Calculated properties

Calculations on tetragonal TlS (space group I4/mcm) (at p = 2 GPa) with DFT-r2SCAN yield a lattice constant a of 7.686 Å, a c of 6.821 Å, a theoretical density of 7.795 g/cm3 and a mean nearest-neighbour (NN) spacing of 2.749 Å. In experiments on TlS (TlSe type, I4/mcm) at ambient pressure, a = 7.77, c = 6.79 Å (normal conditions). In experiments on TlS (tetragonal, I4/mcm) at ambient pressure, the density is 7.62 g/cm³.
With PBE+U, we obtain for Ag<sub>2</sub>MnVF<sub>7</sub> (space group Imma) a formation energy per atom of -2.43 eV per atom.
With PBE+D3(BJ), we obtain for TaWS<sub>2</sub>Se<sub>2</sub> (space group P3m1) (+3% (0001) biaxial strain, out-of-plane dimension fixed) an electronic density of states near the Fermi level (within about 0.2 eV) of 0.434 states/eV per atom, a strain energy per atom of 25.23 meV per atom and a mean in-plane normal stress in the tension-positive convention of 6.708 GPa.
With PET-OMat-S (machine-learned potential), we obtain for MgCu2-type ZrV<sub>2</sub> a cell volume per atom of 16.5 Å^3/atom. In the lab, ZrV2 (Fd-3m) shows a volume of 17.01 Å³/atom (diffraction).
With PBE0@PBE, we obtain for Mo<sub>2</sub>SSe<sub>2</sub>Te (space group P3m1) (+0.5% equibiaxial strain in (0001)) a calculated energy band gap of 1.67 eV.
Calculations on ScInN2 (space group P-1) with DFT-PBE yield an energy difference ΔE with respect to the C2/m ordered configuration of 0.931 meV per atom.
Calculations on rutile HfO<sub>2</sub> (space group P4<sub>2</sub>/mnm) with PET-MAD-S 1.6 (machine-learned potential) yield an elastic modulus C<sub>44</sub> of 109.2 GPa, a VRH Poisson's ratio of 0.291, a longitudinal sound velocity v<sub>l</sub> (polycrystalline) of 6.293 km s⁻¹, a transverse wave speed c<sub>T</sub> in a polycrystalline solid of 3.419 km s⁻¹ and a Debye temperature from elastic constants of 488.9 K. In experiments on HfO2 (P21/c), the Debye temperature is 484 K (polycrystal, from elastic constants, from sonic-resonance elastic moduli). In experiments on HfO2 (phase not stated), the Poisson's ratio is 0.2.
Calculations on AgAuPdSn (space group Pm) with DFT-PBEsol yield a formation energy per atom of -0.24 eV per atom.
With DFT-PBE, we obtain for Pt<sub>3</sub>Fe (space group C2/m) a net magnetic moment μ of 0.97 μB/atom. As measured, Pt3Fe (disordered fcc, Fm-3m) has a saturation moment per atom of 1 μB (disordered by cold working, low temperature).
With DFT-r2SCAN, we obtain for KGeI<sub>3</sub> (space group R3m) (in the TlGeI<sub>3</sub> lattice) a conduction-band effective mass of 0.37 m_0.
Calculations on SnTaSe<sub>2</sub>Te<sub>2</sub> (space group Cm) with r2SCAN+D3(BJ) yield a cell volume per atom of 27.1 Å^3/atom.
Calculations on InGaN2 (space group P3m1) with DFT-PBE (remark: without LO-TO splitting) yield a highest-frequency Γ mode without LO–TO splitting of 619 cm-1.